DFT results

Task: estimate the PBE+D3(BJ) result for wurtzite AlAs (P63mc) (on the lattice of GaAs).
Answer: elastic tensor component C33 147.1 GPa, elastic tensor component C44 32.25 GPa, Poisson's ratio νH in the Hill approximation 0.258, longitudinal sound speed in the polycrystalline material 5.769 km s⁻¹, polycrystalline shear wave velocity 3.294 km s⁻¹ and θD^el 382.8 K
As measured, unstrained AlAs (F-43m) has a Poisson's ratio of 0.27 and a longitudinal speed of sound of 5.7 km/s (approximate, derived from GaAs/AlAs superlattice line frequencies with elastic model, along growth axis, Raman folded acoustic phonons). As measured, unstrained AlAs (sphalerite, F-43m) has a Debye temperature of 417 K.

Q: What does DFT (PBE) give for SnSiC2 (I-42d)?
A: The elastic tensor component C33 is 272.6 GPa, the elastic tensor component C44 is 166.8 GPa, the Poisson's ratio νH in the Hill approximation is 0.195, the HV (empirical estimate) is 19.10 GPa, the longitudinal sound speed in the polycrystalline material is 7.853 km s⁻¹ and the polycrystalline shear wave velocity is 4.835 km s⁻¹.

Task: estimate the BLYP result for wurtzite aluminium antimonide (P63mc, No. 186).
Answer: elastic tensor component C33 96.03 GPa, elastic tensor component C44 23.64 GPa, Poisson's ratio νH in the Hill approximation 0.223, HV (empirical estimate) 4.329 GPa, longitudinal sound speed in the polycrystalline material 4.545 km s⁻¹ and polycrystalline shear wave velocity 2.715 km s⁻¹
Experiment gives AlSb (F-43m) a Poisson's ratio of 0.26 (polycrystal, 298 K), a Knoop hardness of 400 kgf/mm², a longitudinal speed of sound of 4.85 km/s (298 K) and a transverse speed of sound of 2.84 km/s.

Task: estimate the DFT (PBEsol) result for AlNO4 (P3221, No. 154).
Answer: elastic tensor component C33 213.7 GPa, elastic tensor component C44 40.89 GPa, Poisson's ratio νH in the Hill approximation 0.296, longitudinal sound speed in the polycrystalline material 6.533 km s⁻¹, polycrystalline shear wave velocity 3.517 km s⁻¹ and θD^el 545.8 K

Q: What does GFN1-xTB (tight binding) give for Zr2S3Se (P3m1) (remark: doubtful: it relaxed to a cell whose proportions differ from the given one's by over 8%)?
A: The elastic tensor component C33 is 71.08 GPa, the elastic tensor component C44 is 7.32 GPa and the Poisson's ratio νH in the Hill approximation is 0.348.

Q: What does DFT (PBE) give for cristobalite-type aluminum orthophosphate (I-4, No. 82)?
A: The elastic tensor component C33 is 62.64 GPa, the elastic tensor component C44 is 17.39 GPa, the longitudinal sound speed in the polycrystalline material is 4.905 km s⁻¹, the polycrystalline shear wave velocity is 3.285 km s⁻¹ and the θD^el is 422.9 K.
Measurements on AlPO4 (α-quartz type, P3121) find a longitudinal speed of sound of 5.29 km/s (298 K, Hill average from single-crystal constants, ultrasonic pulse), a transverse speed of sound of 3.55 km/s (298 K, Hill average from single-crystal constants, ultrasonic pulse) and a Debye temperature of 492.5 K (298 K, from elastic constants, ultrasonic pulse).

Task: estimate the DFT (PBEsol) result for magnesium germanium nitride (MgGeN2) (R3m, No. 160).
Answer: elastic tensor component C33 304.6 GPa, elastic tensor component C44 51.93 GPa, Poisson's ratio νH in the Hill approximation 0.285, longitudinal sound speed in the polycrystalline material 7.328 km s⁻¹, polycrystalline shear wave velocity 4.018 km s⁻¹ and θD^el 583.1 K

Q: What does DFT (PBEsol) give for Zr2CIn MAX phase?
A: The elastic tensor component C33 is 233.1 GPa, the elastic tensor component C44 is 80.25 GPa, the Poisson's ratio νH in the Hill approximation is 0.219, the longitudinal sound speed in the polycrystalline material is 5.880 km s⁻¹, the polycrystalline shear wave velocity is 3.526 km s⁻¹ and the θD^el is 443.8 K.

Q: What does DFT (PBEsol) give for w-boron nitride (P63mc, No. 186)?
A: The elastic tensor component C33 is 1047 GPa, the elastic tensor component C44 is 333.0 GPa, the Poisson's ratio νH in the Hill approximation is 0.123, the HV (empirical estimate) is 58.72 GPa, the longitudinal sound speed in the polycrystalline material is 16.06 km s⁻¹ and the polycrystalline shear wave velocity is 10.53 km s⁻¹.
Experimentally, it has a Knoop hardness of 3400 kgf/mm² (wurtzite), a longitudinal speed of sound of 16000 m/s (wurtzite, orientational average, inelastic X-ray scattering) and a transverse speed of sound of 11450 m/s (wurtzite, orientational average, inelastic X-ray scattering). Experimentally, BN (cubic, F-43m) has a Poisson's ratio of 0.121 (298 K, isotropic aggregate average from single-crystal elastic constants).

Q: What does r2SCAN meta-GGA give for intermetallic KMgBi (P4/nmm, No. 129)?
A: The elastic tensor component C33 is 33.94 GPa, the elastic tensor component C44 is 10.58 GPa, the Poisson's ratio νH in the Hill approximation is 0.234, the longitudinal sound speed in the polycrystalline material is 3.043 km s⁻¹, the polycrystalline shear wave velocity is 1.794 km s⁻¹ and the θD^el is 183.4 K.
When it is measured, the Debye temperature is 212 K (single crystal, calorimetric, T^3 term of heat capacity).

Task: estimate the DFT (PBEsol) result for WZ indium(III) phosphide.
Answer: elastic tensor component C33 130.1 GPa, elastic tensor component C44 26.54 GPa, Poisson's ratio νH in the Hill approximation 0.293, HV (empirical estimate) 4.827 GPa, longitudinal sound speed in the polycrystalline material 4.785 km s⁻¹ and polycrystalline shear wave velocity 2.589 km s⁻¹
In experiments on InP (F-43m), the Poisson's ratio is 0.292 (isotropic average of measured elastic constants), the microindentation hardness is 4.1 GPa and the longitudinal speed of sound is 5.16 km/s. In experiments on InP (zincblende, F-43m), the transverse speed of sound is 3.1 km/s (300 K).

Q: What does DFT (PBEsol) give for magnesium silicon nitride (MgSiN2) (P3m1, No. 156)?
A: The elastic tensor component C33 is 324.0 GPa, the elastic tensor component C44 is 58.00 GPa, the Poisson's ratio νH in the Hill approximation is 0.279, the longitudinal sound speed in the polycrystalline material is 9.351 km s⁻¹, the polycrystalline shear wave velocity is 5.181 km s⁻¹ and the θD^el is 775.7 K.
Measurements on MgSiN2 (Pna21) find a Poisson's ratio of 0.237 (ceramic), a longitudinal speed of sound of 10.33 km/s (polycrystal), a transverse speed of sound of 5.99 km/s (polycrystal) and a Debye temperature of 900 K (polycrystal, from elastic constants).

Task: estimate the DFT-LDA result for Janus PtSSe (P3m1, No. 156).
Answer: elastic tensor component C33 67.84 GPa and elastic tensor component C44 55.89 GPa

Task: estimate the r2SCAN meta-GGA result for BaCaHf2O6 (P4/mmm).
Answer: elastic tensor component C33 357.1 GPa, elastic tensor component C44 71.21 GPa, Poisson's ratio νH in the Hill approximation 0.265, longitudinal sound speed in the polycrystalline material 6.369 km s⁻¹, polycrystalline shear wave velocity 3.604 km s⁻¹ and θD^el 494.2 K

Q: What does DFT-LDA give for CdZnTe2 (cadmium zinc telluride) (R3m, No. 160)?
A: The elastic tensor component C33 is 88.10 GPa, the elastic tensor component C44 is 16.88 GPa, the Poisson's ratio νH in the Hill approximation is 0.329, the longitudinal sound speed in the polycrystalline material is 3.545 km s⁻¹, the polycrystalline shear wave velocity is 1.791 km s⁻¹ and the θD^el is 192.3 K.

Q: What does DFT (PBE) give for MgHgS2 (magnesium mercury sulfide) (P-4m2, No. 115) (in the unit cell of CdHgS2)?
A: The elastic tensor component C33 is 53.02 GPa and the elastic tensor component C44 is 25.72 GPa.